Simulation summary

Crystal & Symmetry & System & Functional & Result & measured \\
\hline
MoHfN2 & P-6m2 & biaxial ε∥ = +1.2%, (11-20) plane & DFT (PBE) & out-of-plane strain normal to (11-20) -0.781 % & - \\
phenacite-type Ge3N4 & - & - & DFT (PBEsol) & lowest ω_opt(Γ) (< 0 if imaginary) 104.9 cm⁻¹; orientationally averaged electronic relative permittivity εr,∞ 5.185; n∞ (orientational average) 2.277; double refraction (ne − no) 0.024 & Ge3N4 (Fd-3m): refractive index = 2.4 (Brillouin scattering combined with laser ultrasonics) \\